DFT results

r2SCAN gives tin zinc selenide (SnZn₄Se₅) [I4̄m2] (remark: doubtful: two programs disagree under PBEsol) a lowest ω_opt(Γ) (< 0 if imaginary) of -31.27 cm-1.
Stillinger-Weber (force field) predicts that CdHg3Zn2Se6 [P3m1] (remark: without LO-TO splitting) has a highest optical phonon frequency at Γ of 314 cm-1.
EAM (force field) predicts that TaTi₂Mo₅ intermetallic [I4/mmm] has an elastic stiffness coefficient c44 of 102.2 GPa, a νH of 0.303, a longitudinal sound velocity vl (polycrystalline) of 5.884 km/s, a polycrystalline transverse sound velocity of 3.130 km/s and an elastic Debye temperature θD of 411.2 K.
HSE06 gives Al₂B₃P₄N [R3m] an electronic DOS in a window of about ±0.2 eV centered on the Fermi energy of 0.031 states/eV per atom.
HSE06+BSE predicts that titanium oxide (TiO₂) [Fd3̄m] has an electron–hole binding energy of the lowest direct excitonic state of 1.030 eV, an excitation energy of the lowest-lying bright excitonic state of 3.914 eV and a n(589 nm) with excitonic effects of 1.967. When TiO2 (anatase, I41/amd) is measured, the refractive index is 2.6 (at 589 nm, natural mineral). When TiO2 (rutile, P42/mnm) is measured, the exciton binding energy is 4 meV (1.6 K, approximate, 1s exciton peak below main edge, wavelength-modulated optical absorption).
HSE06 gives InAl₃As₃P [P3m1] a calculated direct band gap of 1.813 eV.
LDA predicts that alpha-B has a calculated direct band gap of 1.708 eV. Measurements on B (amorphous) find a smallest direct gap of 2.08 eV (298 K, onset of direct absorption, tentative assignment, 0.37 um film, optical absorption).
HSE06 predicts that lead magnesium tin selenide (Pb₂MgSnSe₄) [P2/m] (+2.25% [010] uniaxial strain, lateral dimensions fixed) has a calculated electronic band gap of 0.3 eV.
HISS+SOC gives magnesium zinc telluride (Mg₅ZnTe₆) [P3̄1m] (+2% [0001] uniaxial strain, lateral dimensions fixed) a calculated direct band gap of 0.568 eV, a total energy per atom referenced to zero strain of 3.215 meV atom⁻¹ and a longitudinal stress in uniaxial tension (+) or compression (−) of 1.980 GPa.
MACE-MPA-0 (machine-learned potential) gives hcp Sn an average volume per atom of 27 Å^3/atom. In experiments on Sn (I41/amd), the volume is 27.05 Å³/atom (diffraction).
PBEsol predicts that MgZn₃Zr₄Rh₄ intermetallic [I4mm] (remark: without LO-TO splitting) has a highest optical phonon frequency at Γ of 318 cm-1.
LDA gives B2 RuAl [Pm-3m] an electronic DOS in a window of about ±0.4 eV centered on the Fermi energy of 0.738 states/eV per atom.